tetragonal Ga2InBAs4 (P-4m2, tetragonal)
functional: N12-SX
computed smallest direct gap: 1.033 eV

monoclinic In4AgCo2Ti4 (P2/m, monoclinic), -1.2% biaxial strain in the (001) plane
functional: GGA-PBEsol
energy relative to the unstrained cell: 3.136 meV/atom
mean in-plane stress, positive in tension: -2.379 GPa

α-cesium tetraiodocadmate (P21/m, monoclinic)
functional: PET-MAD-S 1.6+D3(BJ) (machine-learned potential)
shear modulus (Hill average): 4.23 GPa
Young's modulus (Hill average): 11.03 GPa
Poisson's ratio (Hill average): 0.305
longitudinal speed of sound in a polycrystal: 1.846 km/s
transverse speed of sound in a polycrystal: 0.978 km/s
elastic Debye temperature: 89.83 K

tetragonal NbAg2LiSe4 (P-42m, tetragonal)
functional: PET-OMat-S (machine-learned potential)
formation energy: -0.65 eV/atom

tetragonal Pt3Sc2Ca (P4/mmm, tetragonal), -3% uniaxial strain along [001]
functional: mBEEF
density of states within about 0.2 eV of the Fermi level: 0.534 states/eV per atom

triclinic Al3SiCP2N (P1, triclinic)
functional: HSE
volume: 14.7 Å³/atom

cubic CuPdPtFe (F-43m, cubic)
functional: LDA
density of states within about 0.2 eV of the Fermi level: 0.800 states/eV per atom
mean Fermi velocity: 2.797 10⁵ m/s
spin polarisation near the Fermi level: -74.90 %
largest spin moment on one atom: 3.070 μB

orthorhombic InMgBr3 (Pnma, orthorhombic)
functional: MACE-MPA-0 (machine-learned potential)
formation energy: -1.31 eV/atom

tetragonal Ga4MgLi3 (P-4m2, tetragonal)
functional: GGA-PBEsol
density of states within about 0.2 eV of the Fermi level: 0.351 states/eV per atom

Rh3Ni3Ru2Al8 (P4/mmm), P4/mmm order with 67% unlike pairs
functional: PET-OMat-S (machine-learned potential)
volume: 13.0 Å³/atom

orthorhombic ErSeI (Pmmn, orthorhombic), +1% biaxial strain in the (001) plane, other dimensions held
functional: HSE06+D3(BJ)
remark: not the ground state
magnetic moment: 1.00 μB/atom

trigonal Sn3MoS8 (P3m1, trigonal)
functional: HSE
remark: doubtful: it includes the strain energy of another functional's geometry
formation energy: -0.36 eV/atom

orthorhombic Sn2CuNiPd4 (Pmmm, orthorhombic), +1.5% shear strain between [010] and [001]
functional: r²SCAN
density of states within about 0.2 eV of the Fermi level: 0.391 states/eV per atom
energy relative to the unstrained cell: 0.746 meV/atom
shear stress: 1.053 GPa

FeSi2 (C2/m)
functional: r²SCAN
computed band gap: 0.00 eV
experiment: FeSi2 (beta (orthorhombic), Cmce): band gap = 0.81 eV (single crystal, 70 K, optical transmission)

zircon-type LuVO4 (I41/amd), +1% uniaxial strain along [110], other dimensions held
functional: DD-PBE0
computed smallest direct gap: 4.946 eV
experiment: LuVO4 (I41/amd): optical gap = 3.76 eV (at an unstated temperature, by optical absorption, on a single crystal)

orthorhombic ReCoO4 (Cmmm, orthorhombic)
functional: LDA
volume: 9.4 Å³/atom

Hf2CoNiSi4 (Pm)
functional: SevenNet-l3i5 (machine-learned potential)
volume: 14.3 Å³/atom

monoclinic PtWTaS6 (Cm, monoclinic)
functional: r²SCAN+D3(BJ)
formation energy: -0.79 eV/atom

triclinic Cu13Pd2 (P-1, triclinic), +3% biaxial strain in the (001) plane, other dimensions held
functional: PET-OMat-S (machine-learned potential)
energy relative to the unstrained cell: 20.36 meV/atom
mean in-plane stress, positive in tension: 8.111 GPa

trigonal Cd3Sn3SSe5 (P3m1, trigonal)
functional: SCAN
remark: doubtful: it includes the strain energy of another functional's geometry
formation energy: -0.41 eV/atom

monoclinic NiCo8Ru2 (C2/m, monoclinic)
functional: HSE
computed band gap: 0.00 eV

monoclinic AlNiPt2Co2 (C2/m, monoclinic)
functional: MS-B86bl
remark: doubtful: it includes the strain energy of another functional's geometry
formation energy: -0.36 eV/atom

trigonal Pt3NiO8 (P-3m1, trigonal)
functional: HSE
computed smallest direct gap: 2.133 eV

delta-Ni2Al3 (P-3m1, trigonal)
functional: GGA-PBEsol
density of states within about 0.2 eV of the Fermi level: 0.263 states/eV per atom

hexagonal Ag2Nb3 (P63/mmc, hexagonal)
functional: r²SCAN
density: 8.054 g/cm³
mean distance to the nearest neighbour: 2.688 Å
lattice constant a: 4.696 Å
lattice constant c: 10.68 Å
mean distance from the Ag site to its 8 nearest neighbours: 2.819 Å

TaIr3Ga2 (P4/mmm), at 5 GPa
functional: LDA
computed band gap: 0.00 eV

tetragonal Ga2InBSb4 (P-4m2, tetragonal)
functional: r²SCAN
volume: 27.4 Å³/atom

hexagonal magnesium nitride (P63/mmc, hexagonal)
functional: r²SCAN
elastic constant C33: 226.7 GPa
elastic constant C44: 92.13 GPa
Poisson's ratio (Hill average): 0.224
longitudinal speed of sound in a polycrystal: 9.194 km/s
transverse speed of sound in a polycrystal: 5.485 km/s
elastic Debye temperature: 779.6 K

In2AsP (P4/mmm), +0.75% shear strain between [001] and [110]
functional: BEEF-vdW
remark: doubtful
mean Fermi velocity: 6.064 10⁵ m/s

cubic RhCoNb6 (Pm-3, cubic)
functional: PET-OMat-S (machine-learned potential)
formation energy: -0.16 eV/atom

hexagonal BiInPdNi3 (P-6m2, hexagonal)
functional: HSE
remark: without LO-TO splitting
highest zone-center phonon: 214 cm-1

cubic Ir2Nb (Fd-3m, cubic)
functional: HSE12
density of states within about 0.2 eV of the Fermi level: 1.038 states/eV per atom